| Crystal | Symmetry | Case | Method | Volume per atom [A^3/atom] | experimental value |
|---|---|---|---|---|---|
| B-Ta2O5 | C2/c | +2.4% biaxial strain in the (001) plane | SevenNet-0 (machine-learned potential) | 12.8 | unstrained Ta2O5 (Pmmm): volume = 12.73 Å³/atom (diffraction) |